First-principles data

Crystal, Symmetry, Case, Theory, Remark, Atomic volume [Å^3/atom], observed
Al3InN4, Cm, +1.5% uniaxial strain along [010], PET-OMat-S (machine-learned potential), -, 12.0, -
TlInN₂, Cm, -, PET-OMAD-S (machine-learned potential), -, 16.4, -
rock-salt LaP, Fm-3m, -1.2% biaxial strain in the (001) plane, PET-OMat-S (machine-learned potential), -, 27.2, unstrained LaP (Fm-3m): volume 27.34 Å³/atom (diffraction)
SnSi₇, P4̄3m, "ε_[110] = +1%, uniaxial", PET-OMat-S (machine-learned potential), -, 22.2, -
CaPb₂, P6₃/mmc, -, SevenNet-l3i5 (machine-learned potential), doubtful: it relaxed to a cell whose proportions differ from the given one's by over 8%, 33.4, -
HfVTiN₃, P3m1, -, GGA-PBEsol, -, 9.7, -
Co₂Pt₃PdNi₂, Pmm2, under biaxial strain of -1% in the (100) plane, MACE-MPA-0 (machine-learned potential), -, 13.4, -
AgSbCl₄, C2/m, under biaxial strain of +2% in the (100) plane, vdW-DF-cx, -, 27.4, -
PdNi3Sn4, Pm, +3% biaxial strain in the (100) plane, PET-OMAD-S (machine-learned potential), -, 17.1, -
NiBi₄, P4/nbm, -, MACE-MPA-0 (machine-learned potential), -, 27.7, -
ZrSi, Cmmm, -, PET-MAD-S 1.6 (machine-learned potential), -, 18.4, ZrSi (Cmcm): volume 17.49 Å³/atom (diffraction)
γ-CuI, -, -, GGA-PBE, doubtful, 28.5, volume 29.08 Å³/atom (diffraction)
Co₃Al₄, C2/m, -, GGA-PBE, -, 14.2, -
Sr₂CuCoO₆, P4/mmm, -, SevenNet-0 (machine-learned potential), -, 11.7, -
Mg₃MnO₄, Pm3̄m, -, MACE-MPA-0 (machine-learned potential), -, 10.3, -
TaSi₂C₃, P3m1, -, GGA-PBE, -, 11.8, -
AuCu3-type YPd₃, -, -, LDA, -, 16.2, volume 16.74 Å³/atom (diffraction)
2H-GaP, -, -, MS2, -, 20.7, GaP (F-43m): volume 20.24 Å³/atom (diffraction)
Nb2W3, Fmmm, -, r²SCAN, -, 16.6, -
Mo₄S₅SeTe₂, P3m1, at a pressure of 4 GPa, PBE+D3(BJ), -, 17.9, -
RuCoNi₂Si₈, P2/m, at a pressure of 2.5 GPa, GGA-PBE, -, 13.4, -
Hf₂NbCN₂, Immm, -, PET-MAD-S 1.6 (machine-learned potential), -, 11.6, -
RuCoNi₂, F4̄3m, -, GGA-PBE, -, 12.0, -
SnSeTe, P3̄m1, -, r2SCAN+D3(BJ), -, 28.9, -
Al₄PAs₂Sb, R3m, "ε_[0001] = +0.5%, uniaxial", GGA-PBEsol, -, 23.8, -
V, Im-3m, at 10 GPa, EAM (force field), -, 13.2, V (Im-3m) at ambient pressure: volume 13.88 Å³/atom (diffraction)
Mn₄P, Pm3̄m, -, r²SCAN, not the ground state, 17.0, -
HfZr₃S₈, P4̄2m, at a pressure of 6 GPa, GGA-PBE, -, 19.5, -
wurtzite CdSe, P6₃mc, -, AM05, -, 29.0, volume 28.05 Å³/atom (diffraction)
Mg₃Cd₃SeTe₅, P3m1, -, GGA-PBEsol, -, 32.7, -
Ru₂PtNi, C2/m, -, MACE-MPA-0 (machine-learned potential), -, 13.7, -
SrCd₂As₂, P3̄m1, -, LDA, -, 24.3, -